crystal  symmetry  system  functional  remark  result  measured
hcp Mg  -  -  LDA  -  volume 21.6 Å³ per atom  volume 23.24 Å³/atom (diffraction)
tetragonal scheelite BiVO4  -  -  vdW-DF3-opt2  -  computed band gap 2.13 eV  -
rock-salt SrO  Fm-3m  -  HSE06  -  elastic constant C33 176 GPa; elastic constant C44 57.5 GPa; elastic constant C66 57.5 GPa  C44 58 GPa
ScOs2  P63/mmc  -  r2SCAN+D3  -  volume 16.4 Å³ per atom  -
PbVO3Cl  Pnma  -  r2SCAN  -  volume 16.1 Å³ per atom  -
Tm2ZnS4  Pnma, no. 62  -  HSE06+D3  -  volume 22.3 Å³ per atom  volume 23.21 Å³/atom (diffraction)
GdNi  Cmcm  -  RPBE  -  spin moment of Gd 6.99 μB; spin moment of Ni 0.04 μB  ordered moment 0.12 μB (for Ni, roughly, spin and orbital parts together, opposite to the Gd moments, at 25 K, by x-ray magnetic circular dichroism, on a polycrystal)
CsYHgSe3  Cmcm, no. 63  on the r2SCAN+rVV10 structure  CAM-B3LYP  -  computed least direct gap 4.87 eV  optical gap 2.54 eV (orthorhombic, single crystal, (001) face)
NbSe3  P2_1/m, no. 11  -  PBE  -  net magnetic moment 0.00 μB per atom  -
brucite (Mg(OH)2)  -  -  vdW-DF2, Reuss's bound, as under hydrostatic pressure  -  bulk modulus 35 GPa  bulk modulus 39.6 GPa (brucite (CdI2-type, trigonal), 300 K, synchrotron powder X-ray diffraction under pressure)
cubic ZrO2  Fm-3m, no. 225  -  revPBE  -  lattice constant a 5.140 Å  a = 5.07 Å (fluorite)
IrSe2  Pnma  -  r2SCAN+rVV10  -  formation energy -0.41 eV per atom  -
Ti2InC  P6_3/mmc, no. 194  -  PBEsol  -  formation energy -0.75 eV per atom  -
Zn2Mo3O8  P63mc  -  r2SCAN+rVV10  -  cohesive energy 5.44 eV per atom  -
1T-ZrS2  -  -  RPBE  it relaxed far from the starting structure  lattice constant a 3.720 Å; lattice constant c 7.674 Å  a = 3.662 Å (hexagonal)
rock-salt MgS  -  -  optB88-vdW  -  bulk modulus 76 GPa  bulk modulus 78.9 GPa (powder, high-pressure equation of state)
spinel ZnMn2O4  -  -  vdW-DF-cx  without LO-TO splitting  highest zone-center phonon frequency 652 cm⁻¹  highest zone-centre phonon 679 cm⁻¹ (tetragonal spinel, ceramic, 300 K, micro-Raman scattering)
NaCl-type CsF  -  -  optB88-vdW  -  isotropic shear modulus 11.1 GPa; isotropic Young's modulus 29.2 GPa; isotropic Poisson's ratio 0.320; elastic constant C11 55.4 GPa; elastic constant C12 12.9 GPa; elastic constant C13 12.9 GPa  shear modulus 9.61 GPa (NaCl structure, polycrystal, 298 K, Voigt-Reuss-Hill average of single-crystal constants, from single-crystal elastic constants), Young's modulus 25.41 GPa (NaCl structure, polycrystal, 298 K, Voigt-Reuss-Hill average of single-crystal constants, from single-crystal elastic constants), Poisson's ratio 0.323 (NaCl structure, polycrystal, 298 K, Voigt-Reuss-Hill average of single-crystal constants, from single-crystal elastic constants), C11 44.06 GPa (NaCl structure, single crystal, 298 K, adiabatic, ultrasonic), C12 13.8 GPa (NaCl structure)
PtHg2  P4/mmm  -  r2SCANh  -  formation energy -0.15 eV per atom  formation enthalpy -5.5 kcal/mol
Ca4Al6WO16  I-43m, no. 217  -  LDA  -  formation energy -3.21 eV per atom  -
xenotime-type LuPO4  -  -  r2SCAN0  -  formation energy -3.35 eV per atom  formation enthalpy -1956 kJ/mol (powder, 298.15 K, oxide-melt solution calorimetry)
CsSmGeSe4  P212121  -  r2SCAN+D4  -  lattice constant a 6.752 Å; lattice constant b 7.099 Å; lattice constant c 18.392 Å  a = 6.707, b = 7.067, c = 18.334 Å (298 K, diffraction, on the paper's own axes)
szomolnokite (FeSO4·H2O)  -  -  LAK  -  formation energy -1.42 eV per atom  formation enthalpy -1.4322 eV/atom (298 K)
AlOCl  Pmmn, no. 59  -  vdW-DF3-opt2  -  lattice constant a 3.156 Å; lattice constant b 3.632 Å; lattice constant c 7.766 Å  a = 3.61, b = 3.62, c = 7.67 Å (diffraction, on the paper's own axes)
dhcp La  P6_3/mmc, no. 194  -  rev-vdW-DF2  -  bulk modulus 27 GPa  bulk modulus 28.4 GPa (polycrystal, 300 K)
BaEu2ZnO5  Pnma, no. 62  -  LDA  -  formation energy -2.87 eV per atom  -
RbCuZrSe3  Cmcm, no. 63  on the r2SCAN+rVV10 structure  LC-ωPBE  -  computed band gap 5.33 eV  band gap 0.95 eV (diffuse reflectance)
TiOBr  Pmmn, no. 59  -  r2SCAN+rVV10  -  volume 18.6 Å³ per atom  volume 18.77 Å³/atom (diffraction)
rock-salt AgCl  Fm-3m  -  MS2  -  lattice constant a 5.536 Å  a = 5.547 Å (sodium chloride structure)
orthorhombic InVO4  -  -  r2SCAN+D3  -  formation energy -2.28 eV per atom  -
Gd(NO3)(OH)2  P2_1, no. 4  -  revPBE+D3  -  volume 10.2 Å³ per atom  volume 10.11 Å³/atom (296 K, diffraction)
eskolaite (Cr2O3)  -  -  HSE06+D3  -  formation energy -2.38 eV per atom  formation enthalpy -1139.7 kJ/mol (298 K)